Formula & Space group & Theory & Elastic modulus C$_{33}$ [GPa] & Elastic modulus C$_{44}$ [GPa] & Elastic modulus C$_{66}$ [GPa] & expt. \\
\hline
γ-Sn$_{3}$N$_{4}$ & - & HSE06+D3 & 310 & 150 & 150 & - \\
rock-salt AgBr & - & rev-vdW-DF2 & 69.8 & 6.7 & 6.7 & C44 = 7.2 GPa (300 K) \\
zircon GdVO$_{4}$ & - & r2SCAN+D3 & 318 & 46.2 & 13.7 & - \\
ReB$_{4}$ & P6$_{3}$/mmc, #194 & MS2 & 1060 & 137 & 232 & - \\
bixbyite In2O3 & Ia-3 & revPBE & 211 & 53.3 & 53.3 & - \\
dimorphite (As4S3) & Pnma & r2SCAN+rVV10 & 16.1 & 8.7 & 8.1 & - \\
smithsonite (ZnCO3) & R-3c & PBE & 141 & 34.7 & 58.9 & - \\
monoclinic LaPO$_{4}$ & - & r2SCAN+D4 & 194 & 48.1 & 48.2 & - \\
sylvanite (AgAuTe$_{4}$) & - & r2SCAN+D4 & 83.5 & 16.1 & 27.0 & - \\
scheelite HfGeO$_{4}$ & - & r2SCAN+D4 & 349 & 86.3 & 115 & - \\
BaMn2P2 & I4/mmm & r2SCAN0 & 91.3 & 21.2 & 39.1 & - \\
rock-salt RbI & Fm-3m & MS2 & 26.6 & 3.0 & 3.0 & C44 = 2.78 GPa (on a single crystal) \\